According to DFT (r2SCAN), the barium scandium gold telluride BaScAuTe3 (P2_1/m, #11) has a hole mass (harmonic mean over directions) of 0.344 m_e. According to DFT (PBEsol), SnPtO4 (I41md) has a volume of 11.5 Å³/atom. According to DFT (r2SCAN), the (100) surface of vanadium carbide V3C (Pmmn, #59) (8.3 Å thick film) has a surface energy of 2.63 J/m2. At the DFT (r2SCAN) level, V_Se^{0} in a sheet of In2SeS (32-atom supercell, elemental reference states) shows a defect formation energy of 2.52 eV. At the DFT (PBEsol) level, Ga_Si in Sc7Si2Te2 (Imm2, #44) (1 in every 6 substituted) shows a density of states within about 0.4 eV of the Fermi level of 1.015 states/eV per atom. According to mTASK, Cs4N6BrCl (Cmmm, #65) has a mean electron mass of 1.33 m_e. At the DFT (r2SCAN) level, In3GaAl2As2Sb4 (P1) shows a mean electron mass of 0.05 m_e. At the r2SCAN+D3(BJ)-ATM level, the strontium yttrium oxide SrYO (C2/m, #12) shows an energy of formation of -2.09 eV/atom. At the DFT (PBEsol) level, the Mg-Hf-Zn-Cd compound Mg2Hf2ZnCd3 (Fmmm, #69) shows a volume of 19.5 Å³/atom. According to TPSS, the (100) surface of rubidium strontium tin telluride Rb2SrSnTe4 (I-42m, #121) (13.0 Å thick film) (remark: doubtful: it includes the strain energy of another functional's geometry) has a surface energy of 0.15 J/m2. At the DFT (PBEsol) level, V_Si^{0} (site 1 of 2) in ruthenium cobalt nickel silicide RuCoNi2Si8 (I4/mmm, #139) (24-atom supercell, elemental reference states) (remark: doubtful: it relaxed to a cell whose proportions differ from the given one's by over 8%) shows a defect formation energy of 2.08 eV. Experimentally, Cu4O3 (I41/amd) has an ordered moment of 0.46 μB (for Cu, on Cu²⁺, the only magnetic site, by neutron diffraction, on a natural single crystal). According to DFT (PBEsol), paramelaconite (Cu4O3) has a density of states within about 0.4 eV of the Fermi level of 0.444 states/eV per atom, a spin polarisation near the Fermi level of 3.57 % and a largest spin moment on one atom of 0.260 μB. According to MS-PBEl, the (010) surface of potassium mercury telluride K2HgTe2 (C2/m, #12) (10.6 Å thick film) has an electron affinity of 2.62 eV. At the hybrid DFT (HSE06) level, the (100) surface of Mg-Pt-In compound MgPt2In (I4/mmm, #139) (4.2 Å thick film) (remark: doubtful) shows a density of states within about 0.2 eV of the Fermi level of 0.362 states/eV per atom. According to DFT (PBEsol), Tl5F3Br2 (C2/m) has a lattice constant a of 14.82 Å, a lattice constant b of 4.281 Å, a lattice constant c of 9.860 Å and a β of the conventional cell of 116.8 °. At the hybrid DFT (HSE06) level, the (001) surface of La-Pd-Au compound La2Pd2Au3 (C2/m, #12) (6.7 Å thick film) shows a calculated band gap of 0.00 eV. At the HISS level, the (11-20) surface of Y2SSeH2 (P-3m1) (9.4 Å film) shows an electron affinity of 2.49 eV. At the LDA (VWN) level, V_La^{0} in rubidium lanthanum sulfide RbLaS2 (R-3m, #166) (28-atom host supercell) shows a net spin moment of the cell of 3 μB and a largest spin moment on one atom of 0.323 μB. At the DFT (PBEsol) level, the (10-10) surface of SrMg2Au4Al (R-3m) (3.9 Å film) shows a density of states within about 0.2 eV of the Fermi level of 0.575 states/eV per atom. At the DFT (PBEsol) level, Pb_In (site 1 of 3) in silver indium gallium selenide Ag3In2GaSe6 (C2, #5) (1 in every 4 substituted) shows a substitution energy of 1.04 eV. According to DFT (PBEsol), In substituting for Ti in Ba2ZrTiO6 (Fm-3m) (1 in 4) has a substitution energy of 7.07 eV. According to DFT-LDA, the (100) surface of BaSr4Ca8 (C2/m) (12.6 Å film) has a work function of 1.42 eV. According to DFT (PBEsol), a (110) film of Cu8Sb (about 11 Å thick, with Au for the outermost Cu) (remark: doubtful) has a density of states within about 0.2 eV of the Fermi level of 0.331 states/eV per atom. According to DFT-LDA, a sheet of Ge2SeTe has a calculated band gap of 0.53 eV.